Calculated properties

| Compound | Space group | System | Functional | Remark | Result | measured |
|---|---|---|---|---|---|---|
| Ni₄AgCuSn₂ | No. 166 | ε = +2.25% along [0001], all other strain components zero | PBEsol | - | average nearest-neighbor distance 2.562 Å; smallest first-neighbour distance of tin 2.559 Å; distance from Sn to its farthest first-shell neighbor 3.028 Å | - |
| B₃NP₂ | No. 44 | under biaxial strain of +2% in the (100) plane | LDA | - | harmonic mean of the directional hole effective masses 0.299 mₑ | - |
| LaYTa₂O₈ | No. 3 | (001) biaxial strain, ε_∥ = +2.4%, ε_⊥ = 0 | PBE | doubtful: the k-points may have missed a band edge, or a crossing of bands | CBM effective mass 2.07 mₑ | - |
| ordered In₀.₅Ga₀.₅S₀.₂₅Se₀.₇₅ | - | nanosheet, biaxial strain ε_∥ = -1.5% | PBEsol | - | strain-induced change in total energy 3.926 meV per atom; average in-plane stress σ_2D (+ tensile, − compressive) -1.284 N/m | - |
| ordered Si₀.₅Ge₀.₅ | No. 160 | - | PBEsol | - | CBM effective mass 0.26 mₑ | - |
| LaSiGeNbO₈ | No. 119 | - | HSE06+D3(BJ) | - | theoretical direct gap E_g,dir 4.257 eV | - |
| CsCl-type RuAl | - | keeping the RuGa lattice | revPBE | - | bulk elastic modulus 158 GPa | unstrained RuAl (Pm-3m): bulk modulus 208 GPa |
| Ni₂Ge | No. 194 | under 6 GPa pressure | vdW-DF | - | atomic volume 12.2 Å^3/atom | - |
| VGa₂ | No. 180 | - | WC | - | density of states within about 0.2 eV of the Fermi energy 0.858 states/eV per atom | - |
| fluorite TiO₂ | - | - | LDA | - | atomic volume 8.9 Å^3/atom | TiO2 (P42/mnm): volume 10.41 Å³/atom (diffraction) |
| OsCo | No. 221 | - | LDA | doubtful: it includes the strain energy of another functional's geometry | E_form 0.41 eV atom⁻¹ | - |
| ordered SnS₁.₅Se₀.₅ | No. 8 | under biaxial strain of +0.75% in the (100) plane | r²SCAN+D3(BJ) | - | strain-induced change in total energy 1.256 meV per atom; average in-plane normal stress (+ tensile, − compressive) 1.111 GPa | - |
| ordered Zr₀.₅Ti₀.₅N | No. 123 | - | PBEsol | - | density of states within about 0.2 eV of the Fermi energy 0.428 states/eV per atom; Fermi-surface average of v_F 7.119 10⁵ m/s | - |
| Al2AsSb | R3m | +1.5% biaxial strain in the (0001) plane | PET-OMat-S (machine-learned potential) | without LO-TO splitting | highest phonon wavenumber at q = 0 (without LO–TO splitting) 344 cm^-1 | - |
| α-BeCl2 | Ibam | +1% biaxial strain in the (100) plane | r²SCAN+D3(BJ) | - | CBM effective mass 0.64 mₑ | - |
| YTi₂S₄I | No. 123 | - | PBEsol | - | E_form -1.39 eV atom⁻¹ | - |